First-principles data

C<sub>4</sub>H<sub>12</sub>Cl<sub>2</sub>CoN<sub>20</sub> in P4nc, no. 104
functional: r²SCAN+rVV10
largest spin moment on one atom: 0.900 μB

SnIrF<sub>6</sub> in R-3, no. 148, on the lattice of PbIrF6
functional: DFT-HSE06
largest spin moment on one atom: 0.445 μB

Mg6OsS6O2 in I4/mmm
functional: TM
largest spin moment on one atom: 1.474 μB

Na3MoO4 in I-42m
functional: TASK
largest spin moment on one atom: 0.749 μB

UAu<sub>2</sub> in Cmmm, no. 65, +3% biaxial strain in the (001) plane
functional: DFT (LDA)
remark: doubtful: the result may have an error that comes from the set-up or the analysis
largest spin moment on one atom: 2.117 μB
measured: unstrained UAu2 (P6/mmm): ordered moment = 1 μB (for U, 2 K, magnetometry and neutron diffraction)

PtMn in P4/mmm, no. 123, +1% biaxial strain in the (100) plane
functional: DFT-HSE06
largest spin moment on one atom: 4.285 μB
measured: unstrained PtMn (P4/mmm): ordered moment = 4.3 μB (for Mn, atomically ordered)

Rb2MnI6 in Fm-3m
functional: DFT-r2SCAN
largest spin moment on one atom: 3.750 μB

SrRuTeO<sub>6</sub> in P312, no. 149, -2.25% biaxial strain in the (0001) plane, other dimensions held
functional: mTASK
largest spin moment on one atom: 1.599 μB

SrV<sub>2</sub>O<sub>5</sub> in Pmmn, no. 59
functional: HISS
largest spin moment on one atom: 0.776 μB

TiVPtS<sub>6</sub> in Cm, no. 8
functional: r²SCAN+rVV10
largest spin moment on one atom: 1.192 μB

Co<sub>8</sub>NiAg in P3m1, no. 156, +3% biaxial strain in the (11-20) plane
functional: DFT-PBEsol
largest spin moment on one atom: 1.693 μB
energy relative to the unstrained cell: 21.69 meV/atom
mean in-plane stress, positive in tension: 10.29 GPa

C<sub>8</sub>H<sub>28</sub>F<sub>6</sub>N<sub>2</sub>O<sub>4</sub>V<sub>2</sub> in P-1, no. 2, at 0.5 GPa
functional: rVV10
largest spin moment on one atom: 0.750 μB

BaNaNiF<sub>6</sub> in C2, no. 5, on the lattice of BaCuNiF6
functional: DFT-HSE06
largest spin moment on one atom: 0.862 μB

FeNiF6 in R-3, on the lattice of FePdF6
functional: DFT-r2SCAN
largest spin moment on one atom: 3.969 μB

C<sub>8</sub>H<sub>5</sub>NiS<sub>5</sub> in P2<sub>1</sub>, no. 4, at 6 GPa
functional: r²SCAN+D3(BJ)
largest spin moment on one atom: 0.449 μB

ErPtO<sub>2</sub> in R-3m, no. 166, on the lattice of ErNiO2
functional: DFT-PBEsol
largest spin moment on one atom: 2.788 μB

CoCrS<sub>2</sub>Br<sub>2</sub>, freestanding sheet, +1% uniaxial strain along a shortest lattice vector
functional: DFT-PBEsol
largest spin moment on one atom: 2.820 μB
energy relative to the unstrained cell: 0.730 meV/atom
uniaxial stress, positive in tension: 0.979 N/m

AgNiI<sub>4</sub> in C2, no. 5
functional: optB88-vdW
largest spin moment on one atom: 1.210 μB

yttrium ruthenate (Y<sub>2</sub>Ru<sub>2</sub>O<sub>7</sub>) in Fd-3m, no. 227, -1% uniaxial strain along [001]
functional: DFT-HSE06
remark: doubtful: the cells may be in different spin or electronic states, so their differences needn't come from the stated change
largest spin moment on one atom: 0.065 μB
measured: unstrained Y2Ru2O7 (cubic pyrochlore, Fd-3m): ordered moment = 1.36 μB (for Ru, neutron powder diffraction)

MnN<sub>2</sub>Se<sub>2</sub> in C2/m, no. 12, spins 120° spiral
functional: DFT-HSE06
largest spin moment on one atom: 3.529 μB

KGdSSe in R3m, no. 160, on the lattice of KLaSSe
functional: LC-ωPBE
largest spin moment on one atom: 6.827 μB

Sr<sub>2</sub>NiTaO<sub>6</sub> in Fm-3m, no. 225
functional: HSE12
largest spin moment on one atom: 1.260 μB

ZrVS<sub>3</sub>Se in Pm, no. 6
functional: DFT-HSE06
largest spin moment on one atom: 1.137 μB

Ba<sub>3</sub>NiO<sub>4</sub> in R-3c, no. 167, +1% uniaxial strain along [0001]
functional: DFT-HSE06
largest spin moment on one atom: 1.484 μB

MgCu<sub>2</sub>ZnO<sub>4</sub> in Pmm2, no. 25
functional: DFT-HSE06
largest spin moment on one atom: 0.674 μB

EuCuSF in P4/nmm, no. 129, +1% uniaxial strain along [001]
functional: DFT-PBEsol
largest spin moment on one atom: 6.615 μB
energy relative to the unstrained cell: 0.292 meV/atom
uniaxial stress, positive in tension: 0.785 GPa

CaFe2BiO6 in R3, spins alternating (0001) planes
functional: DFT-HSE06
largest spin moment on one atom: 4.098 μB

Cs2InCrI6 in Fm-3m
functional: r²SCAN+SOC
remark: not the ground state
largest spin moment on one atom: 3.266 μB
largest orbital moment on one atom, in size: 0.052 μB

Ba2UNiO6 in Fm-3m
functional: PBEsol+SOC
largest spin moment on one atom: 1.446 μB
largest orbital moment on one atom, in size: 0.193 μB

Rb<sub>2</sub>HgRuF<sub>6</sub> in Fm-3m, no. 225
functional: DFT-HSE06
largest spin moment on one atom: 1.680 μB

Ba<sub>2</sub>IrO<sub>4</sub> in P4/mmm, no. 123
functional: DFT-HSE06
remark: doubtful: differences from other cells or methods may come from unequal k-meshes, smearings or other settings
largest spin moment on one atom: 1.278 μB
measured: Ba2IrO4 (I4/mmm): ordered moment = 0.34 μB (for Ir, muon spin rotation)

vanadium(II) selenide (VSe) in Cmcm, no. 63
functional: DFT-r2SCAN
largest spin moment on one atom: 2.481 μB